crystal, space group, case, method, calculated band gap [eV], measured
B20 PtAl, P2₁3, biaxially strained by -1.6% in the (111) plane, HSE06, 0.0, "unstrained PtAl (cubic chiral B20 (FeSi type), P213): band gap = 0 eV (metallic, no gap)"
1T-HfS2, P-3m1, +1.5% uniaxial strain along [11-20], r2SCANh, 1.9, unstrained HfS2 (P-3m1): band gap = 1.96 eV